First-principles data

r²SCAN+U predicts that SrCaCuF6 (space group C2/c) has a formation energy from the elements of -3.38 eV atom⁻¹.

r2SCAN gives Pt<sub>2</sub>FeGe (space group #69) a density of states at the Fermi level of 0.31 per eV per atom.

r2SCAN predicts that TiTcRhGe (space group #216) has an energy above the convex hull of 0.0 meV per atom, a cohesion energy of 5.79 eV atom⁻¹ and a calculated density of 9.51 g/cm^3.

r²SCAN with spin–orbit coupling gives C<sub>12</sub>H<sub>6</sub>N<sub>2</sub>O<sub>2</sub>S<sub>2</sub> (space group #14) a magnitude of the valence-band spin splitting of 0.00 meV, a linear spin-splitting coefficient for holes of 0.00 eV Å, a conduction-band spin splitting Δ<sub>c</sub> of 0.00 meV and a coefficient α of the linear-in-k spin splitting in the conduction band of 0.00 eV Å.

r²SCAN+rVV10 predicts that KCdScBr<sub>6</sub> (space group #163) has an in-plane (ab) hole effective mass of 3.7 mₑ and a hole eff. mass (c direction) of 13 mₑ.

r2SCAN predicts that ordered Mg<sub>0.2</sub>Zn<sub>0.8</sub>O (space group #156) has a Pugh's ratio B/G of 3.30, a speed of sound (longitudinal) of 6.28 km/s, a speed of sound (transverse waves) of 2.92 km/s, an average elastic wave velocity v<sub>m</sub> of 3.29 km/s, a Debye temperature θ<sub>D</sub> of 430 K and a minimum lattice thermal conductivity κ<sub>min</sub> of 1.3 W/(m·K).

r²SCAN+rVV10 gives C<sub>10</sub>H<sub>8</sub>I<sub>3</sub>N<sub>2</sub>Sb (space group #2) a pressure derivative of the band gap of -181 meV/GPa, a calculated V(dE_g/dV) of 2.16 eV, a calculated change in the smallest direct energy gap per unit volumetric strain of 1.86 eV and a bulk modulus (K) of 11.9 GPa.

r2SCAN predicts that ScNb<sub>2</sub>Ru<sub>3</sub> (space group #123) has a density of states at the Fermi level of 0.56 per eV per atom.

r2SCAN predicts that Sr<sub>2</sub>Au<sub>5</sub>Zn<sub>5</sub> (space group #47) has an interband part of Im ε(ω) at a photon energy of 3 eV of 4.4 and an interband part of Im ε(ω) at a photon energy of 5 eV of 5.4.

r²SCAN+rVV10 gives C<sub>14</sub>H<sub>10</sub>O<sub>2</sub>N<sub>2</sub>Cl<sub>2</sub> (space group #2) a V/N of 10.3 A^3/atom. In experiments on C14H10O2N2Cl2 (P-1), the volume is 11.45 Å³/atom (293 K, diffraction).

r²SCAN+U+rVV10 gives TiIBr2 (space group Amm2) an energy above the convex hull of 25 meV per atom, a calculated density of 4.32 g/cm^3 and a formation energy per atom including spin-orbit coupling of -1.234 eV atom⁻¹.

r2SCAN predicts that SrPt<sub>5</sub>Al<sub>2</sub> (space group #71) has a plasma frequency ω<sub>p</sub> of 4.69 eV, a root mean square (RMS) electron velocity on the Fermi surface of 7.14 ×10⁵ m/s, a ρ<sub>0</sub> × λ of 17.2 ×10⁻¹⁶ Ω m², a plasma frequency along the direction where it is lowest of 3.66 eV, an ω<sub>p</sub>,max of 5.34 eV and a ρ × λ (best axis) of 13.5 ×10⁻¹⁶ Ω m².

r2SCAN predicts that Mg6AlBi intermetallic (space group Amm2, #38) has a C<sub>abs</sub>/V of a small sphere in water (400–700 nm) of 6.8 μm²/μm³ and a C<sub>abs</sub>/V of a small sphere in water (700–1350 nm) of 1.9 μm²/μm³.

r2SCAN predicts that Sc6CP2Se3 (space group C2/m) has a density of states at the Fermi level of 0.36 per eV per atom.

r²SCAN+rVV10 predicts that La6SnS4 (space group Cmcm) has a total spin mag. moment incl. SO coupling of 0.99 μB per formula unit.

r2SCAN gives Ra<sub>2</sub>EuTeO<sub>6</sub> (space group #225) an intensity reflection coefficient at 450 nm of 14 %, an intensity reflection coefficient at 550 nm of 13 %, an intensity reflection coefficient at 633 nm of 10 % and an intensity reflection coefficient at 650 nm of 10 %.

r²SCAN+rVV10 gives In<sub>2</sub>SnGeBr<sub>6</sub> (space group #99) a calculated min. direct gap (incl. SOC) of 0.53 eV.

r2SCAN gives Sr<sub>5</sub>AuZn<sub>4</sub> (space group #123) a V/N of 28.9 A^3/atom.

r2SCAN predicts that BiMgVO5 (space group P21/c) has an O 2p electron count per atom (filled states) of 5.0 and a DOS-weighted average of E − E<sub>VBM</sub> over occupied O 2p states of -2.20 eV.

HSE06 predicts that Ce3AmV4O16 (space group P-4m2) has a maximum absolute local magnetic moment on Am (atomic-sphere integration) of 5.50 Bohr magnetons and a maximum absolute local magnetic moment on Ce (atomic-sphere integration) of 0.94 Bohr magnetons.

r²SCAN+rVV10 gives C<sub>16</sub>H<sub>11</sub>ClOSe (space group #2) a second-order elastic constant C<sub>45</sub> of 1.2 GPa, a second-order elastic constant C<sub>46</sub> of -1.6 GPa and a second-order elastic constant C<sub>56</sub> of 2.1 GPa.

r²SCAN+rVV10 predicts that C<sub>12</sub>H<sub>8</sub>O<sub>3</sub> (space group #2) has a CBM effective mass of 2.00 mₑ.

r²SCAN+rVV10 predicts that CsLiSnSe<sub>2</sub> (space group #12) has a Li–Se nearest-neighbor distance of 2.52 Å, a Sn–Se nearest-neighbor distance of 2.61 Å and a Cs–Se nearest-neighbor distance of 3.57 Å.

r2SCAN predicts that Ba3Sn11 (space group Immm) has a hyperbolic bandwidth of 0.00 eV and an average interband contribution to Im(ε) in the 800–2500 nm range of 49.